Calculated properties

When face-centered tetragonal In is calculated with revPBE+D3, the cell volume per atom is 25.7 Å^3/atom. In the lab, it shows a volume of 26.02 Å³/atom (diffraction).
We ran LAK on α-BiTaO4 and found that its cell volume per atom is 14.2 Å^3/atom. In the lab, BiTaO4 (Pnna) shows a volume of 13.72 Å³/atom (diffraction).
When Fe2MnGa (Fm-3m) is calculated with rev-vdW-DF2, the cell volume per atom is 11.3 Å^3/atom.
When K2Au2SnS4 (P-1) is calculated with B3LYP, the cell volume per atom is 35.8 Å^3/atom. As measured, it has a volume of 26.85 Å³/atom (diffraction).
We ran revPBE+D3 on LaAl (Cmcm) and found that its cell volume per atom is 25.1 Å^3/atom.
We ran HSE06 hybrid DFT on Lu5Sn3 (P63/mcm) and found that its cell volume per atom is 26.6 Å^3/atom.
We ran SCAN on CuSiO3·H2O (R-3) and found that its cell volume per atom is 9.8 Å^3/atom. In the lab, CuSiO3·H2O (R-3) shows a volume of 9.92 Å³/atom (diffraction).
When demicheleite-(Br) (BiSBr) is calculated with LAK, the cell volume per atom is 30.0 Å^3/atom. In experiments on BiSBr (Pnma), the volume is 26.00 Å³/atom (diffraction).
We ran rev-vdW-DF2 on CsCuZrS3 (Cmcm) and found that its cell volume per atom is 23.5 Å^3/atom.
We ran vdW-DF3-opt2 on LiEuPSe4 (Ama2) and found that its cell volume per atom is 24.7 Å^3/atom.
We ran BEEF-vdW on Ruddlesden–Popper Sr3Ti2O7 and found that its cell volume per atom is 13.3 Å^3/atom. As measured, it has a volume of 12.92 Å³/atom (diffraction).
We ran r²SCAN+U, at 300 K with vibrations on FeO (Fm-3m) and found that its cell volume per atom is 10.5 Å^3/atom. In the lab, it shows a volume of 10.12 Å³/atom (298 K, diffraction).
We ran MS2 on K2Hg(CN)4 (Fd-3m) and found that its cell volume per atom is 24.2 Å^3/atom. Measurements on it find a volume of 23.61 Å³/atom (diffraction).
We ran GGA-PBE on EuGa2Se4 (Fddd) and found that its cell volume per atom is 27.0 Å^3/atom. In experiments on it, the volume is 26.18 Å³/atom (diffraction).
We ran B3LYP on rock-salt SrS and found that its cell volume per atom is 28.5 Å^3/atom. When it is measured, the volume is 27.27 Å³/atom (diffraction).
We ran BEEF-vdW on scheelite-type BaWO4 (I41/a) and found that its cell volume per atom is 17.7 Å^3/atom.